Calculated properties

With GGA-PBEsol, we obtain for YNi2In in P63/mmc, #194 (remark: without LO-TO splitting) a highest-frequency Γ mode without LO–TO splitting of 210 1/cm.
Calculations on KN3 in R-3m, #166 with optB88-vdW (remark: without LO-TO splitting) yield a highest-frequency Γ mode without LO–TO splitting of 2007 1/cm. When KN3 (I4/mcm) is measured, the highest zone-centre phonon is 2002 cm⁻¹ (infrared).